{"formula": "A-gadolinium sesquioxide", "xc": "PET-OMat-S+D3(BJ) (machine-learned potential)", "cell volume per atom [A^3/atom]": 14.1, "observed": "Gd2O3 (Ia-3): volume = 15.80 Å³/atom (293 K, diffraction)"}
{"formula": "monoclinic Sn3CdO4", "sg": "C2/m", "xc": "LDA", "remark": "doubtful: it relaxed to a cell whose proportions differ from the given one's by over 8%", "cell volume per atom [A^3/atom]": 15.8}